DFT results

| compound | space group | case | method | remark | highest phonon wavenumber at q = 0 (without LO–TO splitting) [cm⁻¹] | lab value |
|---|---|---|---|---|---|---|
| LaPd2Ga | R-3m, No. 166 | - | HSE06 hybrid DFT | without LO-TO splitting | 185 | - |
| CO2 | P42/mnm | - | PET-MAD-S 1.6+D3(BJ) (machine-learned potential) | without LO-TO splitting | 2273 | CO2 (alpha-CO2 (cubic), Pa-3): highest zone-centre phonon 2344 cm⁻¹ (film, 65 K, infrared transmission spectroscopy) |
| LaNiSiN | P4/nmm | - | r2SCAN meta-GGA | without LO-TO splitting | 739 | - |
| PdCuAsSe | P4/nmm, No. 129 | - | DFT (PBEsol) | without LO-TO splitting | 231 | - |
| Cd3Zn3S2Se4 | P3m1, No. 156 | +1.6% uniaxial deformation along [1-100] | PET-OMat-S (machine-learned potential) | without LO-TO splitting | 299 | - |
| Sn3InO | Pm-3m, No. 221 | +2% biaxial strain parallel to (001), zero out-of-plane strain | r2SCAN meta-GGA | without LO-TO splitting | 70 | - |
| Y2In3Ga3N8 | P3m1, No. 156 | - | r2SCAN meta-GGA | without LO-TO splitting | 720 | - |
| CsRb2ReO4 | I-4, No. 82 | +2.4% equibiaxial strain in (001) | r2SCAN meta-GGA | without LO-TO splitting | 847 | - |
| SrZnF5 | C2/c, No. 15 | - | r2SCAN meta-GGA | without LO-TO splitting | 576 | - |
| Ba2RuZnO6 | Fm-3m | -1% uniaxial strain along [111] | DFT (PBEsol) | not the ground state; without LO-TO splitting | 721 | - |
| FeNiP | P-62m, No. 189 | shear strain of +3.6% between the [11-20] and [0001] directions | r2SCAN meta-GGA | without LO-TO splitting | 416 | - |
| CaLiSb | I4/mmm, No. 139 | - | PET-OMAD-S (machine-learned potential) | without LO-TO splitting | 308 | - |